In₂Ga₅P₄As₃ (No. 8)
functional: HSEsol
electron band mass: 0.09 m_e

Co₂Pt₂IrAl (No. 99)
functional: GGA-PBEsol
elastic constant C13: 213.1 GPa
elastic constant C33: 268.0 GPa
elastic constant C44: 152.1 GPa
maximum local spin moment: 1.878 μ_B
Voigt-Reuss-Hill Poisson ratio ν_VRH: 0.313
polycrystalline longitudinal sound velocity: 4.964 km s⁻¹

PbSe2 (Pnnm)
functional: AM05
volume per atom: 31.5 Å3/atom

Ta₂MoIr (No. 123)
functional: r2SCAN+rVV10
volume per atom: 16.2 Å3/atom

Fr₂GeCl₄ (No. 139)
functional: GGA-PBEsol
volume per atom: 34.0 Å3/atom

InGa₃PSb₃ (No. 156), +1% uniaxial strain parallel to [0001]
functional: HSE12+SOC
volume per atom: 28.2 Å3/atom

Cs₄Sr₄AsPBi₂ (No. 107)
functional: GGA-PBEsol
polycrystalline longitudinal sound velocity: 2.445 km s⁻¹
transverse sound velocity v_t of the polycrystalline aggregate: 1.315 km s⁻¹
Debye temperature from elastic wave velocities: 124.4 K

MgCd₃Pb₂O₈ (No. 166)
functional: r²SCAN
remark: without LO-TO splitting
ω_max(Γ): 598 1/cm

Sr₃PdAs₄ (No. 71), +1.2% isotropic strain within the (001) plane
functional: GGA-PBEsol
lowest Γ-point phonon frequency excluding acoustic modes (imaginary reported as negative): 51.36 1/cm

RhNiIn₂ (No. 225)
functional: GGA-PBEsol
near-Fermi-level density of states (DOS, window half-width ≈ 0.2 eV): 0.637 states/eV per atom
average Fermi velocity: 5.339 10⁵ m/s
Drude plasma energy ħω_p averaged over directions: 6.132 eV
direction-averaged ρλ: 8.408 10⁻¹⁶ Ω m²

Au2BrI (P-421m), -1% uniaxial strain along [110]
functional: PET-MAD-S 1.6+D3(BJ) (machine-learned potential)
lowest Γ-point phonon frequency excluding acoustic modes (imaginary reported as negative): 20.76 1/cm

Hf₂Pt₂ZnHg (No. 12)
functional: optB86b-vdW
near-Fermi-level density of states (DOS, window half-width ≈ 0.2 eV): 0.400 states/eV per atom

ScRhIr₂ (No. 123)
functional: LDA
lowest Γ-point phonon frequency excluding acoustic modes (imaginary reported as negative): 129.5 1/cm

ordered In₀.₆Ga₀.₄As (No. 44)
functional: PET-MAD-S 1.6 (machine-learned potential)
lowest Γ-point phonon frequency excluding acoustic modes (imaginary reported as negative): 49.95 1/cm
direction-averaged lattice contribution to the thermal conductivity at 300 K: 14.83 W/m-K
orientation-averaged phonon thermal conductivity at 300 K for isotopically pure material: 14.88 W/m-K

MnP-type platinum monosilicide, applied [010]–[100] shear of +4.5%
functional: PET-MAD-S 1.6 (machine-learned potential)
strain energy per atom: 3.046 meV atom⁻¹
shear stress component: 1.442 GPa

wurtzite indium(III) arsenide (No. 186)
functional: HSE
calculated E_gap: 0.45 eV
experiment: InAs (wurtzite, P63mc): band gap = 0.44 eV (nanostructure, 300 K, polarized photocurrent spectroscopy)

ordered In₀.₂₅Al₀.₇₅P (No. 115)
functional: WC
volume per atom: 21.6 Å3/atom

Pb₂CdSe₂Te (No. 156)
functional: LDA
K_0: 60 GPa

HfZrGe2O8 (I-4m2), +1.6% biaxial strain in the (100) plane
functional: PET-MAD-S 1.6 (machine-learned potential)
direction-averaged lattice contribution to the thermal conductivity at 300 K: 9.721 W/m-K
κ_ph(300 K) perpendicular to the c axis: 9.241 W/m-K
κ_L along the c axis at 300 K: 10.68 W/m-K
orientation-averaged phonon thermal conductivity at 300 K for isotopically pure material: 9.808 W/m-K

Mn2CoZn (P4mm), at 2.5 GPa
functional: HSE12s
near-Fermi-level density of states (DOS, window half-width ≈ 0.2 eV): 0.261 states/eV per atom
spin polarization ratio near the Fermi energy: -16.40 %
maximum local spin moment: 4.591 μ_B

Mo₂BSi (No. 194)
functional: PET-OMat-S (machine-learned potential)
lowest Γ-point phonon frequency excluding acoustic modes (imaginary reported as negative): 130.8 1/cm

BiNbO4 (Cmc21), +2% biaxial strain in the (001) plane, other dimensions held
functional: AM05
calculated smallest valence-to-conduction band gap at the same k-point: 2.698 eV
experiment: BiNbO4 (P-1): optical gap = 3.36 eV (at an unstated temperature, by diffuse reflectance, on a polycrystal)

WMnRuAl (F-43m)
functional: r²SCAN
lowest Γ-point phonon frequency excluding acoustic modes (imaginary reported as negative): 169.3 1/cm

ScTiFe4 (F-43m)
functional: AM05+SOC
remark: doubtful
net magnetization: 1.02 μB per atom

InCl₂Br (No. 12), applied [010]–[001] shear of +3%
functional: HSE06+D3
mean NN distance: 2.569 Å
shortest Cl–X distance (X in the first shell): 2.536 Å
longest Cl bond length in the first coordination shell: 2.542 Å

ZnCd₃As₄P₄ (No. 1)
functional: GGA-PBEsol
orientationally averaged effective hole mass (harmonic average): 0.196 m_e
shear modulus (VRH average): 26.11 GPa
polycrystalline Young's modulus (Hill): 66.82 GPa
highest phonon frequency at q = 0 for the cell used in the calculation: 368.4 1/cm
CdAsP–ZnAsP mixing energy (I212121 endmembers as reference): 5.194 meV atom⁻¹
Voigt-Reuss-Hill Poisson ratio ν_VRH: 0.280

HfZr2S5Se (P3m1)
functional: HISS
calculated smallest valence-to-conduction band gap at the same k-point: 2.253 eV

Zn₃CuO₄ (No. 221)
functional: r2SCAN+D3(BJ)
remark: doubtful: the cell and its end members may not have kept one structure
ZnO–CuO mixing energy (Fm3̄m endmembers as reference): 0.401 meV atom⁻¹

Pb4ZnS3Se2 (R3m)
functional: HSE03+SOC
electron band mass: 0.33 m_e

RhAl₃S₆ (No. 148), +0.8% uniaxial strain parallel to [0001]
functional: GGA-PBEsol
strain energy per atom: 0.330 meV atom⁻¹
uniaxial stress σ (positive in tension): 0.776 GPa

SmSb₂O₄Br (No. 123)
functional: r²SCAN
net magnetization: 0.62 μB per atom

SrNiSi (P4/nmm)
functional: TPSS
volume per atom: 23.2 Å3/atom